Computed values

Q: What does PBEsol give for 2H-SiC (P6<sub>3</sub>mc, #186) (biaxially strained by +3% in the (0001) plane, cell otherwise fixed)?
A: The static permittivity is 11.
In experiments on SiC (4H, P63mc), the static permittivity is 10 (298 K, undoped).

Task: estimate the PBE result for GaBAsSb (R3m, #160).
Answer: volume 21 Å³/atom

Task: estimate the PBEsol result for Al<sub>2</sub>S<sub>3</sub> (R-3c, #167).
Answer: bulk modulus 103 GPa

Task: estimate the LDA result for K<sub>4</sub>ZnAs<sub>2</sub> (R-3m, #166).
Answer: volume 34 Å³/atom
When it is measured, the volume is 36.67 Å³/atom (293 K, diffraction).

Q: What does AM05 give for CuAlO2 (R-3m)?
A: The calculated band gap is 0.4 eV.

Task: estimate the PBEsol result for InAl<sub>2</sub>BN<sub>4</sub> (P-42m, #111) (+2% strain applied along the [001] axis).
Answer: mean electron mass 0.27 m_e

Q: What does MACE-MPA-0 (machine-learned potential) give for TaNbRu<sub>2</sub> (P4/mmm, #123)?
A: The energy of formation is -0.3 eV/atom.

Q: What does r2SCAN give for ScInN<sub>2</sub> (R3m, #160) (remark: doubtful: it includes the strain energy of another functional's geometry)?
A: The energy of formation is -1.0 eV/atom.